ordered Cd2Sn0.5Ge0.5O4 (C2/m, #12) was studied in HSE12, where its V/N equals 13 Å³ per atom.

Within r2SCAN, K4Na2AsBi (P-6m2, #187) is found to have a hole effective mass mh* harmonically averaged over directions of 0.428 m_0.

Ag3AuSe2 (R-3m) was studied in LDA (remark: doubtful: it relaxed to a cell whose proportions differ from the given one's by over 8%), where its V/N equals 28 Å³ per atom. In experiments on Ag3AuSe2 (I4132), the volume is 20.52 Å³/atom (diffraction).

Within r²SCAN+D3(BJ)-ATM, Zn3CdO2S2 (C2) is found to have a direction-averaged optical dielectric constant of 5.397 and a static refractive index n(0) averaged over directions of 2.323.